First-principles data

Task: estimate the DFT-PBE result for ordered Ta0.5Nb0.5Co2 (F-43m) (under uniaxial strain of -2.4% in the [001] direction).
Answer: average volume per atom 12.5 Å^3/atom

Q: What does DFT-PBE give for a sheet of WTe2?
A: The electron affinity is 3.61 eV.

Task: estimate the PBE+U result for As4Cr4EuK (P4/mmm).
Answer: net magnetization 0.28 μB per atom

Task: estimate the GFN1-xTB (tight binding) result for NbSSe (P-6m2) (under biaxial strain of -0.75% in the (0001) plane).
Answer: electronic density of states near the Fermi level (within about 0.4 eV) 1.050 states/eV per atom, strain-induced change in total energy 0.496 meV per atom and average in-plane normal stress (+ tensile, − compressive) -0.894 GPa

Q: What does AM05 give for Mn3Sn (P63/mmc) (ferromagnetic)?
A: The average volume per atom is 13.2 Å^3/atom.

Q: What does rev-vdW-DF2 give for GeSi3C3Sn (P3m1) (at 4 GPa)?
A: The electronic density of states near the Fermi level (within about 0.4 eV) is 0.161 states/eV per atom.

Q: What does rSCAN give for Sn2SeTe (Cm) (-0.75% uniaxial strain along [001])?
A: The average volume per atom is 30.6 Å^3/atom.

Q: What does DFT-PBEsol give for Mg2O3Zn (P-3m1) (under uniaxial strain of -1.6% in the [0001] direction) (remark: without LO-TO splitting)?
A: The highest Γ-point phonon frequency is 615 cm⁻¹.

Q: What does DFT-PBE give for SnGe3Te4 (R-3m) (+2.4% biaxial strain in the (10-10) plane)?
A: The strain-induced change in total energy is 9.362 meV per atom and the average in-plane normal stress (+ tensile, − compressive) is 2.077 GPa.

Q: What does DFT-PBEsol give for a sheet of WMoSe3Te (-0.75% uniaxial strain in its plane, at right angles to a shortest lattice vector)?
A: The theoretical minimum direct energy gap is 1.375 eV.

In experiments on unstrained TaPbS2 (P63/mmc), the band gap is 0 eV (a metal, no gap).
Q: What does SCAN give for TaPbS2 (P63/mmc) (-1.6% biaxial strain in the (0001) plane)?
A: The theoretical band-gap energy is 0.00 eV.

Q: What does vdW-DF-C09 give for C5Si4Ti (I-4m2)?
A: The conduction-band effective mass is 1.43 m₀.

Task: estimate the DFT-r2SCAN result for Ba2CLi2S (P-6m2).
Answer: average volume per atom 21.9 Å^3/atom

Task: estimate the PET-OMat-S (machine-learned potential) result for ordered Hf0.5Ti0.5C (R-3m).
Answer: average volume per atom 11.4 Å^3/atom

Task: estimate the MACE-MPA-0 (machine-learned potential) result for SnGe3Se3Te (P4/mmm).
Answer: lowest zone-centre optic mode frequency (negative when imaginary) -99.10 cm⁻¹

Q: What does DFT-PBE give for TmCu2In (Fm-3m)?
A: The electronic density of states near the Fermi level (within about 0.2 eV) is 3.345 states/eV per atom, the mean carrier speed at the Fermi energy is 0.941 10⁵ m/s, the spin polarization around the Fermi energy is -85.44 % and the maximum atom-resolved spin moment is 1.409 μ_B.

Q: What does DFT-PBE give for Sr3MgNb2O9 (P-3m1) (+0.5% uniaxial strain along [11-20]) (remark: doubtful)?
A: The directional harmonic mean hole mass ⟨1/m_h*⟩⁻¹ is 1.283 m₀.

Task: estimate the vdW-DF-cx result for tetragonal BaO2 (I4/mmm) (+2% biaxial strain in the (110) plane, other dimensions held).
Answer: theoretical minimum direct energy gap 2.364 eV

When MgO3Zn2 (alloy, P63mc) is measured, the band gap is 3.99 eV (film, optical transmission).
Task: estimate the DFT-PBEsol result for MgO3Zn2 (Cmc21) (uniaxial strain ∥ [010]: +1.6%, transverse dimensions constant).
Answer: theoretical minimum direct energy gap 1.191 eV

Q: What does optB88-vdW give for MgO2Sn (Pm) (at p = 2.5 GPa)?
A: The conduction-band effective mass is 0.55 m₀.

Task: estimate the PET-OMat-S+D3(BJ) (machine-learned potential) result for ordered W0.25Mo0.75S2 (P-6m2) (remark: without LO-TO splitting).
Answer: highest Γ-point phonon frequency 462 cm⁻¹

Task: estimate the DFT (LDA) result for Co2GePd2Si (P3m1) (under uniaxial strain of -2.25% in the [0001] direction).
Answer: electronic density of states near the Fermi level (within about 0.2 eV) 0.671 states/eV per atom

When CSi (F-43m) is measured, the volume is 10.35 Å³/atom (diffraction).
Task: estimate the DFT-PBEsol result for zinc blende CSi.
Answer: average volume per atom 10.3 Å^3/atom

Task: estimate the rev-vdW-DF2 result for Eu2ZnSe3 (I4/mmm) (remark: doubtful).
Answer: electronic density of states near the Fermi level (within about 0.2 eV) 1.143 states/eV per atom and spin polarization around the Fermi energy 90.30 %